Compound	Space group	Case	Theory	Remark	Result	observed
GeSi2O6	C2/c	-	GGA-PBE	-	E_form -2.37 eV per atom	-
CrLiTe2	Fd-3m	-	r²SCAN	-	magnetization M 0.75 μB per atom	-
UHf4N5	R-3m	-	r²SCAN	the magnetic order is undecided	magnetization M 0.00 μB per atom	-
PdBrF	P3m1	-	r²SCAN	-	E_form -0.90 eV per atom	-
VMgRbCl6	P312	-	r²SCAN+U	-	E_form -1.90 eV per atom	-
Rb3Ni2Br7	I4/mmm	-	r²SCAN	-	magnetization M 0.00 μB per atom	-
NaCoC2O6	R-3	treated as non-magnetic	r²SCAN	-	bulk modulus B0 83 GPa	-
FeHfP	Pnma	treated as non-magnetic	r²SCAN	-	mass per unit volume 10.95 g/cm3; cohesive energy 5.73 eV per atom; electronic DOS g(EF) 0.72 per eV per atom	-
PbI2	P63/mmc	-	r²SCAN	-	E_form -0.68 eV per atom	PbI2 (P-3m1): formation enthalpy -175.48 kJ/mol (298 K)
PtGeTe	Pca21	-	r²SCAN+rVV10	-	mass per unit volume 10.61 g/cm3; energy above the lowest-energy combination of other phases 9 meV per atom; cohesive energy 4.73 eV per atom	-
HgBiCsTe3	Cmcm	-	HSE	-	calculated VBM–CBM gap 1.09 eV	-
ZnFe3O2(PO4)2	P21/m	-	r²SCAN+U	-	magnetization M 0.00 μB per atom	-
SnHfBa2O6	Fm-3m	-	an optimally tuned hybrid with spin-orbit coupling	-	calculated VBM–CBM gap 6.59 eV	-
BiAcRa2O6	R-3	-	GGA-PBEsol	-	average volume per atom 17.9 Å3/atom	-
PdKO3	R-3	-	r²SCAN	-	O p character at EF 72 %	-
TbFe2H2	I-4	-	GGA-PBE	-	average volume per atom 11.0 Å3/atom	-
Sr2PdAs	Fm-3m	-	r²SCAN	-	magnetization M 0.00 μB per atom	-
Mn2TaTi4Si	I4/mcm	double counting: fixed, kelvin: 600	PBEsol+DMFT at 600 K with a fixed double counting	-	magnetic-ion contribution to the states at the poorer edge of the DMFT gap (0 if there is no gap or a wide band sets it) 0.0 %	-
HgCs2Cl4	I4/mmm	-	r²SCAN+rVV10	-	magnetization M 0.00 μB per atom	-
HfGeO4	I41/amd	-	GGA-PBE	-	mass per unit volume 7.29 g/cm3; energy above the lowest-energy combination of other phases -7 meV per atom; cohesive energy 6.31 eV per atom	-
Ca2Ni3F12	R3	-	r²SCAN+U	-	magnetization M 0.00 μB per atom	-
Tl3SO4F	Fm-3m	-	r²SCAN+rVV10	-	magnetization M 0.00 μB per atom	-
CuIrB	Fdd2	-	GGA-PBE	-	average volume per atom 11.9 Å3/atom	volume 11.74 Å³/atom (diffraction)
BaAu(CN)3	P21/m	-	r²SCAN	-	E_form -0.25 eV per atom	-
KAlC2O6	R-3c	-	r²SCAN	-	E_form -2.09 eV per atom	-
Tc2BiNaO6	R3	-	HSE	-	magnetization M 0.00 μB per atom	-
Zr2NaAsTe2	R-3m	-	r²SCAN+rVV10	-	G-modulus 34.4 GPa; E 87 GPa	-
Ga3Rh2Ni4Ta3	I4/mmm	-	r²SCAN	-	E_form -0.47 eV per atom	-
V2O4·H2O	Fmm2	-	r²SCAN	-	average volume per atom 11.9 Å3/atom	-
CoFeF4	I41md	-	r²SCAN+U	-	calculated min. direct gap 2.76 eV	-
Th8C	Fm-3m	-	r²SCAN	-	mass per unit volume 11.64 g/cm3; cohesive energy 6.19 eV per atom	-
ZnLaNTe	Pna21	gap: HSE06, wavelength: 589, thickness: 500	r²SCAN with independent particles and HSE06's gap, at long wavelengths	-	static refractive index in the independent-particle approximation 2.69; static birefringence Δn (IPA) 0.130	-